DFT results

[PBE+D3(BJ)] 2H-moly disulfide, Bi-on-Mo substitution, on 1 of 8 sublattice sites: length of lattice vector a = 3.254 Å, cell length c = 11.87 Å, avg. dopant–NN distance (6 neighbors) = 2.619 Å, relative change in volume per atom = 5.074 %
[r2SCAN meta-GGA] TiSi2-type titanium digermanide: length of lattice vector a = 5.031 Å, b-axis length = 8.617 Å, cell length c = 8.755 Å; vs expt.: a = 8.611, b = 5.031, c = 8.789 Å (powder XRD, on the paper's own axes)
[DFT-LDA] ordered In0.5Ga0.5Te (No. 10): N(E) within ~0.4 eV of EF = 0.427 states/eV per atom
[r2SCAN meta-GGA] In2TeSe (P3m1): calculated minimum direct energy gap = 0.573 eV